DFT results

[HSE06@PBE] W3S5Se (Cm), (001) biaxial strain, ε = +3%: calculated smallest direct gap = 1.035 eV
[HSE06@PBE] calcium fluoride (Fm-3m): calculated smallest direct gap = 9.790 eV [observed: smallest direct gap 12.1 eV (far-UV reflectance)]
[MS2] 4H-silicon carbide (P63mc): calculated smallest direct gap = 3.690 eV [observed: SiC (3C, F-43m): smallest direct gap 6.0 eV (298 K)]
[HSE06@PBE] Na6LiAgS4 (C2/m): calculated smallest direct gap = 3.596 eV
[PBEsol+SOC] Ga5AlP4As2 (Cm): calculated smallest direct gap = 1.310 eV
[GW (G₀W₀@PBE)] fluorite-type magnesium fluoride: calculated smallest direct gap = 11.16 eV [observed: MgF2 (P42/mnm): band gap 12.2 eV]
[PBE0@PBE] beryllium oxide (F-43m): calculated smallest direct gap = 9.928 eV [observed: BeO (wurtzite, P63mc): band gap 10.6 eV]
[DFT-LDA] GaAl2P3 (Cc), (010) biaxial strain, ε = +2.4%: calculated smallest direct gap = 1.849 eV